DFT results

monoclinic mercury magnesium zinc sulfide Hg2MgZn3S6 (Cm, #8) by RS-DDH => theoretical band gap 2.0 eV
Ta4CoSi (I422) by DFT (r2SCAN) => density of states within about 0.4 eV of the Fermi level 0.792 states/eV per atom
Ag3B (P6322), on the lattice of Pd3B by hybrid DFT (HSE06) => theoretical band gap 0.0 eV
orthorhombic cesium copper selenide CsCuSe (Cmcm, #63), +2.4% uniaxial strain along [100] by DFT (LDA) (remark: without LO-TO splitting) => highest zone-center phonon frequency 350 cm-1
orthorhombic Y2Zn4AlGa3 intermetallic (C222, #21) by DFT (r2SCAN) => lattice constant a 5.766 Å, lattice constant b 10.85 Å, lattice constant c 5.737 Å, density 6.254 g/cm³, mean distance to the nearest neighbour 2.585 Å
orthorhombic Mo2Cu3Ag3 intermetallic (Amm2, #38), on the lattice of Mo2Ru3Ag3 by hybrid DFT (HSE06) => density of states within about 0.2 eV of the Fermi level 0.657 states/eV per atom
orthorhombic tungsten zirconium silicide WZrSi2 (Imm2, #44) by vdW-DF-cx => theoretical band gap 0.0 eV
monoclinic scandium aluminum nitride Sc3Al2N5 (C2/m, #12) by HISS => theoretical band gap 2.3 eV
Be2CdHgS4 (I-4) by MACE-MPA-0+D3(BJ) (machine-learned potential) => bulk modulus 79 GPa
β-Ge3N4 (P63/m, #176), -2% biaxial strain in the (10-10) plane by GW (G₀W₀@r2SCAN) => theoretical smallest direct gap 4.257 eV
monoclinic O8SeTe3 (C2, #5) by r2SCAN+D3(BJ)-ATM => volume 15 Å³/atom; vs measured: O8SeTe3 (P-1): volume 14.64 Å³/atom (diffraction)
TaTi4Al5 (P4/mmm) by DFT-PBEsol => density of states within about 0.2 eV of the Fermi level 0.804 states/eV per atom, shear modulus (Hill average) 73.41 GPa, Young's modulus (Hill average) 185.2 GPa, elastic constant C11 242.3 GPa, elastic constant C12 54.76 GPa, elastic constant C13 96.25 GPa